According to optB88-vdW, CaCuZnGe2 (No. 119) has a V/N of 18.5 Å³/atom.

According to DFT (r2SCAN), Ti2NbNi3Cu3Al3 (No. 44) (at 20 GPa) has a V/N of 11.9 Å³/atom.

At the DFT (LDA) level, chalcopyrite AgInSe2 shows a V/N of 27.0 Å³/atom. As measured, it has a volume of 27.27 Å³/atom (diffraction).

According to DFT (r2SCAN), bcc Al (at 5 GPa) has a V/N of 15.3 Å³/atom. In the lab, Al (Fm-3m) at ambient pressure shows a volume of 16.60 Å³/atom (diffraction).